DFT results

With DFT-PBEsol, we obtain for Ag2Mo (space group R-3m) a volume of 16 Å³/atom.

With DFT (r2SCAN), we obtain for HgPb6S6Se (space group R3m) a volume of 34 Å³/atom.

With HSE12s, we obtain for ScZr4Zn (space group Cmmm) a volume of 22 Å³/atom.

With PET-OMat-S (machine-learned potential), we obtain for ordered Mg0.25Cd0.25Zn0.5S (space group Cm) (+0.8% biaxial strain in the (001) plane) a volume of 22 Å³/atom.

With SOGGA, we obtain for LaCuAl3 (space group I4mm) a volume of 19 Å³/atom.

In the lab, AgAlS2 (I-42d) shows a volume of 20.80 Å³/atom (diffraction). With PBEsol+D3(BJ), we obtain for chalcopyrite AgAlS2 (space group I-42d) a volume of 20 Å³/atom.

Calculations on CoGaRuTi (space group F-43m) (at 4 GPa) with HISS yield a volume of 13 Å³/atom.

When SiO2 (P3121) is measured, the volume is 12.58 Å³/atom (diffraction). Calculations on SiO2 (space group I4/m) with SevenNet-0+D3(BJ) (machine-learned potential) yield a volume of 10 Å³/atom.

Calculations on AsB4PSb2 (space group Amm2) (-0.75% biaxial strain in the (010) plane) with DFT (r2SCAN) yield a volume of 15 Å³/atom.

Calculations on AsB6P2Sb3 (space group P3m1) with DFT-PBEsol yield a volume of 15 Å³/atom.

With DFT (LDA), we obtain for ScAgSeTe (space group R-3m) (at 1.5 GPa) a volume of 23 Å³/atom.

Calculations on HfS2Se4Sn2 (space group P3m1) with r2SCAN+rVV10 yield a volume of 25 Å³/atom.